[DFT-LDA] hcp scandium, (0001) surface, 10.3 Å film (remark: doubtful: it includes the strain energy of another functional's geometry): surface energy γ = 1.4 J/m²
[PET-MAD-S 1.6 (machine-learned potential)] Sc₆Al₃InN₁₀ in Pm: VRH shear modulus G = 152.4 GPa, Hill-averaged Young's modulus = 369.2 GPa, highest zone-center phonon frequency of the computed cell = 761.6 1/cm, alloy formation enthalpy from the R3̄m parent compounds Sc₃In₂N₅ and Sc₃Al₂N₅ = 26.33 meV per atom, ν_VRH = 0.211, polycrystalline longitudinal elastic wave velocity vl = 9.331 km/s
[DFT (PBE)] TiMoN2 in P-6m2, (11-20) surface, 7.1 Å film: near-Fermi-level density of states (DOS, window half-width ≈ 0.2 eV) = 0.640 states/eV per atom
[DFT (PBE)] RbNaHI in P4mm, Te atom occupying an I lattice site, 25% Te: cell spin magnetic moment = 1 Bohr magnetons, maximum local spin moment = 0.292 Bohr magnetons
[DFT (PBE)] SrMg₂N₂ in P3̄m1, neutral interstitial Sr, 30-atom cell, from the pure elements: E_form = 7.2 eV
[PBE+D3(BJ)] InGaSe2 in P-3m1, sheet, 2 layers: cleaving energy = 0.3 J/m²
[DFT (PBE)] ordered TiSi₀.₅Ge₀.₅ in C2/m, (0 1 0) surface, 5.5 Å film: surface energy γ = 1.6 J/m²
[DFT (PBEsol)] PtSeTe in P3m1: lattice parameter a = 3.914 angstrom, lattice parameter c = 4.932 angstrom
[RPBE] zinc telluride in F4̄3m, (1 1 0) surface, 4.3 Å film: electron affinity = 2.6 eV; vs expt.: ZnTe (F-43m): electron affinity = 3.53 eV
[MACE-MPA-0 (machine-learned potential)] anatase-type zirconia, (1 1 0) surface, 8.5 Å film: surface energy γ = 1.3 J/m²; vs expt.: ZrO2 (monoclinic, P21/c): mean surface energy = 3.4 J/m² (surface enthalpy, anhydrous surface, averaged over facets, calorimetry on nanoparticles)
[DFT (PBEsol)] rock-salt CsH in Fm-3m: mean electronic dielectric constant ε∞ = 3.294, n∞ (orientational average) = 1.815, extraordinary minus ordinary refractive index = 0.000; vs expt.: refractive index = 1.28 (at 589 nm)
[r2SCAN meta-GGA] vacancy-ordered double perovskite rubidium hexachlorostannate: polycrystalline longitudinal elastic wave velocity vl = 2.788 km/s, polycrystalline shear wave velocity = 1.571 km/s, Debye temperature ΘD from the average sound velocity = 168.7 K
[HSE06 hybrid DFT] ordered GaTe₀.₅S₀.₅, two-dimensional crystal: calculated bandgap = 1.8 eV
[DFT (PBEsol)] HInO₂ in Pmn2₁, (1 0 0) surface, 9.9 Å film: electron affinity = 4.9 eV
[r2SCAN meta-GGA] lithium aluminum disulfide in R3m, (112̄0) surface, 11.3 Å film: valence band maximum below the vacuum level = 6.2 eV
[DFT (PBE)] MgO in Fm-3m, neutral Li interstitial, 54-atom cell: largest displacement magnitude among host-lattice atoms = 0.238 angstrom
[DFT (PBEsol)] Li3AlGa2O6 in C2/m, (100) surface, 12.6 Å film: valence band maximum below the vacuum level = 5.2 eV
[HSEsol] monoclinic dicopper tin trisulfide, (0 1 0) surface, 11.6 Å film (remark: doubtful: the cells may differ in a second way, such as a distortion that only some of them made, so their differences needn't come from the stated change): valence band maximum below the vacuum level = 5.5 eV; vs expt.: Cu2SnS3 (Cc): ionisation energy = 5.18 eV (powder, photoemission yield spectroscopy)
[r2SCAN meta-GGA] TiNbO₄ in P4̄2₁m: net spin moment = 0.2 μB per atom
[PBE+rVV10L] HgSiCSe in R3m (remark: doubtful: it includes the strain energy of another functional's geometry): E_f = 0.7 eV atom⁻¹
[DFT (PBE)] YSc₄N₅ in C2/m, (1 0 0) surface, 14.1 Å film: electron affinity = 3.5 eV
[SevenNet-l3i5+D3(BJ) (machine-learned potential)] AlInO3 in R3c: volume per atom = 10 Å3/atom
[HSEsol] wurtzite indium nitride, (101̄0) surface, 12.3 Å film: electron affinity = 4.8 eV; vs expt.: InN (P63mc): electron affinity = 5.7 eV
[DFT (PBE)] LiCl in P63mc, (10-10) surface, 13.6 Å film: mean NN distance = 2.340 angstrom, film thickness (nucleus to nucleus) = 11.48 angstrom, smallest interatomic separation = 2.258 angstrom